DFT results

At the r²SCAN level, orthorhombic Gd₂Pt [Pnma] shows a bulk modulus B of 71 GPa.
At the r²SCAN level, orthorhombic LaAsS [Pnma] shows a bulk modulus B of 76 GPa.
At the r²SCAN level, cubic EuHg [Pm3̄m] shows a bulk modulus B of 42 GPa.
At the PBE level, orthorhombic TiCuGe [Pnma] shows a bulk modulus B of 136 GPa.
According to r²SCAN, tetragonal LuNi₂O₄ [I4₁/a] has a bulk modulus B of 198 GPa.
According to r2SCAN+rVV10, Mg2CdSb2 [P3m1] has a bulk modulus B of 48 GPa.
According to r²SCAN, monoclinic NbVNi₂B₂ [P2₁/m] has a bulk modulus B of 273 GPa.
At the r2SCAN+U level, orthorhombic vanadium(III) oxychloride (VOCl) [Pmmn] shows a bulk modulus B of 32 GPa.
At the r²SCAN level, KSc(CO3)2 [R-3] shows a bulk modulus B of 52 GPa.
According to PBE, orthorhombic Zr₃Si₂B₄ [Cmmm] has a bulk modulus B of 189 GPa.
According to r²SCAN, tetragonal YMn₂GeSi [I4mm] has a bulk modulus B of 91 GPa.
At the r²SCAN level, cubic TiRuTe [F4̄3m] shows a bulk modulus B of 159 GPa.
At the PBE level, LaOsIrSi2 [I-4m2] shows a bulk modulus B of 145 GPa.
According to PBE, orthorhombic PrFeSi₂ [Cmcm] has a bulk modulus B of 113 GPa.
At the r2SCAN+rVV10 level, orthorhombic Na₂AgBi [Cmcm] shows a bulk modulus B of 26 GPa.
At the r²SCAN level, calcite-type indium borate shows a bulk modulus B of 174 GPa. Experiment gives it a bulk modulus of 158 GPa (synchrotron powder XRD in a diamond anvil cell at room temperature).
According to r2SCAN+rVV10, hexagonal NaNbO₂ [P6₃/mmc] has a bulk modulus B of 167 GPa.
At the r²SCAN level, orthorhombic ScTiSiP [Cmcm] shows a bulk modulus B of 120 GPa.
According to PBE, hexagonal HfNi₂Be₃ [P6/mmm] (spin-unpolarized) has a bulk modulus B of 159 GPa.
At the r²SCAN level, trigonal Li₂CdGe [P3̄m1] shows a bulk modulus B of 41 GPa.
At the r²SCAN level, LuTl [Pm-3m] shows a bulk modulus B of 63 GPa.
At the PBEsol level, tetragonal YCo₄Ge₂ [P4₂/mnm] shows a bulk modulus B of 180 GPa.
According to r2SCAN+rVV10, monoclinic Tl₂Cd₃PoTe₃ [P2₁/m] has a bulk modulus B of 25 GPa.
According to r²SCAN, KLiSe [P4/nmm] has a bulk modulus B of 26 GPa.
According to r2SCAN+rVV10, rhombohedral CsLuGeS₄ [R3̄] has a bulk modulus B of 30 GPa.
According to r²SCAN, orthorhombic ScVRe [Imma] has a bulk modulus B of 153 GPa.
At the r²SCAN level, Re2BeSi3 [I4/mmm] shows a bulk modulus B of 251 GPa.
According to PBE, cubic HfMo [Pm3̄m] has a bulk modulus B of 161 GPa.
According to r²SCAN, hexagonal LaRh₃B₂ [P6/mmm] has a bulk modulus B of 210 GPa.
According to r²SCAN, hexagonal Gd₂LuH₃S₃ [P6̄m2] has a bulk modulus B of 96 GPa.
According to r²SCAN, YHg2 [I4/mmm] has a bulk modulus B of 65 GPa.
At the r²SCAN level, SrNiIn2 [Cmcm] shows a bulk modulus B of 52 GPa.